PtS (space group P42/mmc), at 9 GPa
functional: PBEsol
volume: 17.3 Å³ per atom
experimental value: PtS (P42/mmc) at ambient pressure: volume = 18.36 Å³/atom (diffraction)

ordered Ge<sub>2.5</sub>Si<sub>1.5</sub>C (space group No. 160)
functional: PBEsol
volume: 17.3 Å³ per atom

RhSrGe<sub>3</sub> (space group No. 107), 7.5 GPa
functional: HSE06
volume: 18.6 Å³ per atom

MoSi2-type ZnTi<sub>2</sub>
functional: LDA+SOC
volume: 15.1 Å³ per atom

PtPO<sub>2</sub>F<sub>6</sub> (space group No. 65)
functional: HSE06+D3(BJ)
volume: 13.4 Å³ per atom

HfLiRbF<sub>6</sub> (space group No. 149)
functional: PBEsol
volume: 17.1 Å³ per atom

Ga<sub>3</sub>InP<sub>3</sub>Sb (space group No. 160)
functional: LDA
volume: 23.0 Å³ per atom

B2 CuY
functional: r2SCAN
volume: 20.8 Å³ per atom

WO2 (space group Fm-3m), -0.5% biaxial strain in the (001) plane
functional: PET-MAD-S 1.6 (machine-learned potential)
volume: 9.6 Å³ per atom
experimental value: unstrained WO2 (P21/c): volume = 11.09 Å³/atom (diffraction)

SnInAu<sub>2</sub>Sr (space group No. 44)
functional: r²SCAN+rVV10
volume: 24.5 Å³ per atom

Ca4Ga6O13 (space group I-43m)
functional: r2SCAN
volume: 15.8 Å³ per atom

ZnMgSeTe (space group No. 160), under biaxial strain of +0.8% in the (0001) plane
functional: PBEsol
volume: 27.5 Å³ per atom

Ga<sub>2</sub>In<sub>2</sub>PAs<sub>3</sub> (space group No. 160)
functional: r2SCAN
volume: 24.9 Å³ per atom

tantalum pentoxide (Ta<sub>2</sub>O<sub>5</sub>) (space group No. 65), under biaxial strain of +2% in the (001) plane
functional: PET-OMAD-S (machine-learned potential)
volume: 14.3 Å³ per atom
experimental value: unstrained Ta2O5 (Pmmm): volume = 12.73 Å³/atom (diffraction)

Al<sub>3</sub>GaP<sub>3</sub>Sb (space group No. 8), 2 GPa
functional: r2SCAN
volume: 22.0 Å³ per atom

CdK<sub>4</sub>P<sub>2</sub> (space group No. 166)
functional: r²SCAN+rVV10
volume: 35.4 Å³ per atom

WV2N (space group C2/m)
functional: PBEsol
volume: 11.6 Å³ per atom

PbFCl-type LaSeF (space group P4/nmm)
functional: SCAN+rVV10
volume: 20.4 Å³ per atom

MgB<sub>2</sub>GeO<sub>6</sub> (space group No. 148), under biaxial strain of +3% in the (11-20) plane
functional: r2SCAN
volume: 9.1 Å³ per atom

CdI2-type hafnium diselenide, under biaxial strain of -2.4% in the (0001) plane
functional: r²SCAN+D3(BJ)+SOC
volume: 24.2 Å³ per atom

WV<sub>3</sub>Si<sub>2</sub> (space group No. 42)
functional: TM
volume: 13.4 Å³ per atom

AlGa<sub>2</sub>NP<sub>2</sub> (space group No. 119), +3% [001] uniaxial strain
functional: PBEsol+D3(BJ)
volume: 16.7 Å³ per atom

AgBSe<sub>2</sub> (space group No. 9), 8 GPa
functional: HSE06
remark: doubtful
volume: 17.1 Å³ per atom

FeRuZrSc (space group No. 216), under biaxial strain of -1.5% in the (001) plane
functional: PET-OMat-S (machine-learned potential)
volume: 15.9 Å³ per atom